Computed values

We ran r2SCAN meta-GGA on a neutral Se vacancy (next to 1 Cd and 3 Hg) in MgCdHg6Se8 (Amm2, #38) (32-atom supercell, elemental reference states) and found that its energy of formation is 1.5 eV.

When a neutral Al vacancy (next to 4 As) in Al6As5Sb (C222, #21) (periodic cell with 24 atoms) is calculated with r2SCAN meta-GGA, the average outward breathing displacement of the defect's nearest neighbours is 0.031 angstrom and the maximum change in position of a host atom is 0.101 angstrom.

We ran DD-r2SCANH on CBTS (P3_121, #152) and found that its calculated largest Eg near the Fermi energy is 1.671 eV and its calculated HOMO-LUMO energy gap ΔEHL is 1.671 eV. Measurements on it find a band gap of 1.96 eV (powder).

When KNa2VSe4 (I-42m, #121) is calculated with r2SCAN meta-GGA, the conduction-band effective mass is 1.11 m0.

We ran DFT (PBEsol) on Ti2Ta2GeSi (P4mm) and found that its DOS near EF (about ±0.4 eV) is 0.601 states/eV per atom.

When a neutral La interstitial in LaTa4O12 (Im-3m) (34-atom cell, from the pure elements) is calculated with HSE06 hybrid DFT (remark: doubtful: it includes the strain energy of another functional's geometry), the energy of formation is -11.3 eV.

When Ti3PtSi4 (Pm) is calculated with v2-sregTM, the DOS near EF (about ±0.4 eV) is 0.596 states/eV per atom.

When a neutral Cl interstitial in vacancy-ordered double perovskite Rb2ZrCl6 (Fm-3m) (36-atom cell) is calculated with RS-DDH, the calculated HOMO-LUMO energy gap ΔEHL is 2.960 eV, the net μ_spin per cell is 1 μ_B and the largest single-site spin moment (m_max) is 0.466 μ_B.

We ran DFT-LDA on AlGaPbBr6 (R3, #146) (remark: doubtful: it includes the strain energy of another functional's geometry) and found that its energy relative to the composition-weighted average of Ga2PbBr6 and Al2PbBr6 in their R3 forms is -15.66 meV per atom.

We ran r2SCAN meta-GGA on the (001) face of YNiZn3 (P2_1/m, #11) (13.0 Å thin film) and found that its average nearest-neighbor distance ⟨dNN⟩ is 2.488 angstrom, its slab thickness between the outermost nuclei is 11.32 angstrom and its closest atom–atom distance is 2.358 angstrom.

When NbNiPt (Pmmn) is calculated with MS-PBEl, the DOS near EF (about ±0.4 eV) is 0.660 states/eV per atom.

When Pb substituting for Al in HfTi2Al4 (I4/mmm) (1 in 16) is calculated with DFT (PBEsol), the DOS near EF (about ±0.4 eV) is 0.702 states/eV per atom.

We ran LDA (VWN) on Rh2AgSi (P4/mmm) and found that its DOS near EF (about ±0.2 eV) is 0.475 states/eV per atom and its mean Fermi speed is 5.201 10⁵ m/s.

We ran AM05 on a neutral Nb vacancy (site 1 of 2) in Nb2TiSiC4 (P3m1, #156) (periodic cell with 32 atoms) and found that its DOS near EF (about ±0.4 eV) is 0.339 states/eV per atom.

We ran HISS on the (010) face of Sc6PAs5 (C2/m, #12) (11.4 Å thin film) and found that its calculated VBM–CBM gap is 0.0 eV.

When ZrTaAg (P4/nmm, #129) is calculated with HSE06 hybrid DFT (remark: doubtful: it includes the strain energy of another functional's geometry), the formation energy per atom is 0.0 eV per atom.